Simulation summary

When RbSnH in Ama2 is calculated with HSE, the calculated E_g (direct) is 1.026 eV and the harmonic average of the effective mass of holes over crystal directions is 0.663 m0.
When GaAl3N4 in #115 (-3.6% biaxial strain parallel to (001), zero out-of-plane strain) is calculated with HSE06+BSE, the index of refraction at 589 nm (excitons included) is 2.216.
We ran HSE on ZnVO3 in #63 and found that its Hill shear modulus is 32.01 GPa, its E_Hill is 88.86 GPa, its highest spin magnetic moment among all atomic sites is 0.788 μB, its Poisson's ratio from the Hill-averaged bulk and shear moduli is 0.388, its aggregate compressional wave velocity V_P is 6.687 km s⁻¹ and its aggregate shear-wave velocity V_S is 2.860 km s⁻¹.
When PbAl2O4 in #182 is calculated with GGA-PBEsol, the E_form is -2.42 eV/atom.
When V2Se3 in #167 is calculated with HSE (remark: not the ground state; doubtful), the mean atomic volume is 18.4 A^3/atom.
We ran r2SCAN+D3(BJ) on Sc4NSe3 in #65 and found that its E_form is -1.88 eV/atom.
When HgMg3Te2Se2 in #38 is calculated with r²SCAN, the mean atomic volume is 30.5 A^3/atom.
We ran r2SCAN0+SOC on InGaAl4N3P3 in #8 (+3% [100] uniaxial strain, lateral dimensions fixed) and found that its calculated E_g (direct) is 1.876 eV, its E(ε) − E(0) is 9.658 meV/atom and its stress along the uniaxial loading direction (positive for tension) is 6.508 GPa.
When Ba2Mg2SeS3 in #25 is calculated with MS1, the mean atomic volume is 26.5 A^3/atom.
We ran r2SCAN+D3(BJ) on LaLiOSe in P4/nmm and found that its mean atomic volume is 18.6 A^3/atom.
When NbWSSe3 in #156 is calculated with GFN1-xTB (tight binding) (remark: doubtful: it relaxed to a cell whose proportions differ from the given one's by over 8%), the mean atomic volume is 17.8 A^3/atom.
We ran GGA-PBEsol on Mg2PdAg in #123 and found that its E_form is -0.48 eV/atom.
When HgSc2Se2Te2 in #5 (ε_biax = +3% in the (001) plane) is calculated with N12, the E(ε) − E(0) is 6.265 meV/atom and the average in-plane stress (σ_xx + σ_yy)/2 (tensile > 0) is 1.075 GPa.
When Cs2Sn2Cl5I in #38 (ε_biax = +1% in the (001) plane) is calculated with M06-2X, the calculated E_g (direct) is 4.254 eV.
When Pd5Ag in #123 is calculated with EAM (force field), the mean atomic volume is 15.1 A^3/atom.
When VCoSi in #189 is calculated with MACE-MPA-0 (machine-learned potential), the bulk elastic modulus is 198 GPa.
We ran r2SCANh on Na2PbSnCl6 in R3 and found that its calculated E_g (direct) is 4.403 eV.
We ran PET-OMat-S (machine-learned potential) on Ti2Mo2C3 in C2/m (+2.25% biaxial strain in the (001) plane, other dimensions held) and found that its lowest optical-branch frequency at the BZ center (negative for an imaginary mode) is 181.8 cm-1.
We ran GGA-PBEsol on CoRhSi4 in I422 and found that its mean atomic volume is 12.9 A^3/atom.
When ZnCN2 in #122 is calculated with BLYP, the calculated E_g (direct) is 3.959 eV.
We ran r²SCAN on PdMnO2 in #166 and found that its D(E) averaged from about 0.2 eV below to about 0.2 eV above E_F is 0.497 states/eV per atom, its mean Fermi velocity ⟨v_F⟩ is 2.987 10⁵ m/s, its DOS spin polarization near E_F is 39.90 % and its highest spin magnetic moment among all atomic sites is 3.475 μB.
As measured, Fe3Pt (Pm-3m) has a saturation moment per atom of 2.15 μB. When L12 Fe3Pt is calculated with LDA (VWN), the magnetization M is 2.07 μB/atom.
When BeMgSn2As4 in I-42m is calculated with r2SCAN+SOC, the harmonic average of the effective mass of holes over crystal directions is 0.118 m0.
When Pb2C in #119 is calculated with optB88-vdW, the calculated bandgap is 0.00 eV.
We ran WC on BaCuGaSn2 in #107 and found that its D(E) averaged from about 0.2 eV below to about 0.2 eV above E_F is 0.331 states/eV per atom.
When FeRh3Al2 in P4/mmm (+3% uniaxial strain along [100]) is calculated with HISS, the magnetization M is 0.71 μB/atom.
When Sr2HfTe4 in #55 is calculated with GGA-PBEsol, the E_form is -1.26 eV/atom.
When RhNiAl2 in #51 is calculated with GGA-PBEsol, the bulk elastic modulus is 191 GPa.
We ran r2SCAN+SOC on In3GaS2Se4 in #1 (remark: doubtful: it includes the strain energy of another functional's geometry) and found that its E_form is -0.70 eV/atom.
When ZnGa2Se3S in #8 is calculated with GGA-PBEsol, the E_form is -0.65 eV/atom.
When NiGeO3 in #148 is calculated with PBEsol+DMFT, the highest long-lived on-site d-electron moment in the paramagnetic (PM) phase is 1.883 μB and the maximum short-time (τ = 0) d-shell moment is 1.915 μB.
When Nb2Sn in #65 is calculated with HSE, the D(E) averaged from about 0.2 eV below to about 0.2 eV above E_F is 0.411 states/eV per atom, the Hill shear modulus is 63.38 GPa, the E_Hill is 168.7 GPa, the Poisson's ratio from the Hill-averaged bulk and shear moduli is 0.331, the aggregate compressional wave velocity V_P is 5.292 km s⁻¹ and the aggregate shear-wave velocity V_S is 2.659 km s⁻¹.